First-principles data

Ni₂CsTe₃ (R3̄m), compare: mixture by RPBE -> volume in RPBE 34.47 Å³ per atom, formation energy in RPBE -0.403 eV per atom
Tb2FeSi2 (C2/m), compare: elements by RPBE (remark: 4f levels left out) -> volume in RPBE 19.88 Å³ per atom, formation energy in RPBE -0.661 eV per atom; vs experiment: volume = 19.24 Å³/atom (diffraction)